wurtzite AlAs (P63mc), at 4 GPa
functional: PET-OMat-S+D3(BJ) (machine-learned potential)
direction-averaged lattice contribution to the thermal conductivity at 300 K: 58.49 W/mK
300 K lattice thermal conductivity (LTC) transverse to the c axis: 55.83 W/mK
κ_L,c(300 K): 63.80 W/mK
orientation-averaged phonon thermal conductivity at 300 K for isotopically pure material: 58.49 W/mK
experiment: AlAs (F-43m) at ambient pressure: thermal conductivity = 84 W/(m K) (bulk, approximate value), thermal conductivity = 0.8 W/(cm K), or 80 W/(m K) (300 K)

B6O (R-3m), at 2 GPa
functional: PET-MAD-S 1.6 (machine-learned potential)
direction-averaged lattice contribution to the thermal conductivity at 300 K: 146.6 W/mK
300 K lattice thermal conductivity (LTC) transverse to the c axis: 159.9 W/mK
κ_L,c(300 K): 120.2 W/mK
orientation-averaged phonon thermal conductivity at 300 K for isotopically pure material: 167.1 W/mK

anatase O2Ti (I41/amd)
functional: PET-MAD-S 1.6 (machine-learned potential)
direction-averaged lattice contribution to the thermal conductivity at 300 K: 8.748 W/mK
300 K lattice thermal conductivity (LTC) transverse to the c axis: 10.66 W/mK
κ_L,c(300 K): 4.926 W/mK
orientation-averaged phonon thermal conductivity at 300 K for isotopically pure material: 8.772 W/mK
experiment: O2Ti (I41/amd): thermal conductivity = 13.9 W/(m K) (film, 345 nm, in the basal plane, 295 K, beam-offset time-domain thermoreflectance), thermal conductivity = 4.3 W/(m K) (film, 345 nm, along c, 295 K, time-domain thermoreflectance); O2Ti (anatase, I41/amd): thermal conductivity = 5.7 W/(m K) (300 nm polycrystalline sputtered film, through-thickness, electrical conductivity below 3 S/m, pulsed light heating thermoreflectance)

Li2WO4 (Fd-3m)
functional: PET-MAD-S 1.6 (machine-learned potential)
direction-averaged lattice contribution to the thermal conductivity at 300 K: 1.812 W/mK
orientation-averaged phonon thermal conductivity at 300 K for isotopically pure material: 1.829 W/mK

O8PbSi2Sn (P2/m)
functional: DFT (PBEsol)
remark: doubtful: two programs disagree under PBEsol
direction-averaged lattice contribution to the thermal conductivity at 300 K: 11.17 W/mK
orientation-averaged phonon thermal conductivity at 300 K for isotopically pure material: 11.25 W/mK

AsIn4Sb3 (Amm2)
functional: PET-MAD-S 1.6 (machine-learned potential)
remark: metallic, and in good metals electrons carry most of the heat; the lattice part leaves out scattering by electrons, so may be too high
direction-averaged lattice contribution to the thermal conductivity at 300 K: 11.16 W/mK
orientation-averaged phonon thermal conductivity at 300 K for isotopically pure material: 11.20 W/mK

Al2InP2Sb (I-4m2), at 2 GPa
functional: PET-OMat-S (machine-learned potential)
direction-averaged lattice contribution to the thermal conductivity at 300 K: 23.38 W/mK
300 K lattice thermal conductivity (LTC) transverse to the c axis: 26.96 W/mK
orientation-averaged phonon thermal conductivity at 300 K for isotopically pure material: 23.61 W/mK

CdKLiTe2 (I-4m2)
functional: DFT (PBEsol)
remark: doubtful
direction-averaged lattice contribution to the thermal conductivity at 300 K: 0.685 W/mK
300 K lattice thermal conductivity (LTC) transverse to the c axis: 0.770 W/mK
orientation-averaged phonon thermal conductivity at 300 K for isotopically pure material: 0.694 W/mK

Al2GaSb3 (P3m1), at 8 GPa
functional: PET-OMAD-S (machine-learned potential)
direction-averaged lattice contribution to the thermal conductivity at 300 K: 11.94 W/mK
300 K lattice thermal conductivity (LTC) transverse to the c axis: 12.93 W/mK
κ_L,c(300 K): 9.963 W/mK
orientation-averaged phonon thermal conductivity at 300 K for isotopically pure material: 12.07 W/mK

CdHg2STe2 (Cm)
functional: DFT (r2SCAN)
remark: doubtful
direction-averaged lattice contribution to the thermal conductivity at 300 K: 0.606 W/mK
orientation-averaged phonon thermal conductivity at 300 K for isotopically pure material: 0.607 W/mK

2H-WSe2 (P63/mmc), -3% uniaxial strain along [11-20]
functional: PET-OMAD-S+D3(BJ) (machine-learned potential)
direction-averaged lattice contribution to the thermal conductivity at 300 K: 44.23 W/mK
300 K lattice thermal conductivity (LTC) transverse to the c axis: 63.52 W/mK
κ_L,c(300 K): 5.648 W/mK
orientation-averaged phonon thermal conductivity at 300 K for isotopically pure material: 48.69 W/mK
experiment: unstrained WSe2 (P63/mmc): thermal conductivity = 2.45 W/(m K) (along c, 295 K, time-domain thermoreflectance), thermal conductivity = 40 W/(m K) (in the basal plane, 295 K, time-domain thermoreflectance)

α-GeTe (R3m), +1% uniaxial strain along [11-20]
functional: PET-OMAD-S (machine-learned potential)
direction-averaged lattice contribution to the thermal conductivity at 300 K: 5.379 W/mK
300 K lattice thermal conductivity (LTC) transverse to the c axis: 5.508 W/mK
κ_L,c(300 K): 5.122 W/mK
orientation-averaged phonon thermal conductivity at 300 K for isotopically pure material: 5.511 W/mK
experiment: GeTe (rhombohedral, R3m): thermal conductivity = 8 W/(m K) (300 K, total, p-type with high carrier concentration); unstrained GeTe (R3m): thermal conductivity = 5.9 W/(m K), thermal conductivity = 8 W/(m K) (300 K)